Calculated properties

compound, symmetry, case, measured, functional, remark, atomic volume [Å^3/atom]
BaCdSb2, "P4/nmm, no. 129", -, -, PBEsol, -, 31
barium digermanide, "P6/mmm, no. 191", -, BaGe2 (I41/amd): volume 27.76 Å³/atom (diffraction), OFR2, -, 27
Rh3NiAl6, "Amm2, no. 38", -, -, PBEsol, -, 13
NbAg8, "I4/mmm, no. 139", -, -, SevenNet-0 (machine-learned potential), -, 18
LaCdGa, "P63/mmc, no. 194", -, -, r²SCAN+D3(BJ), -, 25
Mo3NbW2Ag2, "Pmm2, no. 25", external pressure of 3 GPa, -, HSE06, doubtful: it relaxed to a cell whose proportions differ from the given one's by over 8%, 16
RhCo6, "C2/m, no. 12", +1.5% (001) biaxial strain, -, r²SCAN, -, 12
TaIr3, I4/mmm, -, TaIr3 (Pm-3m): volume 14.67 Å³/atom (diffraction), OFR2, -, 15
Mg2RhCuO6, "R3, no. 146", -, -, PBEsol, -, 10
IrNiSi4, "R-3m, no. 166", uniaxial strain ε = -0.8% along [0001], -, PET-OMAD-S (machine-learned potential), -, 14
Ru2Al3, I4/mmm, -1.5% uniaxial strain along [100], -, r²SCAN, -, 13
C18H10O4, P-1, -, "volume 10.14 Å³/atom (173 K, diffraction)", r²SCAN+D3(BJ), -, 10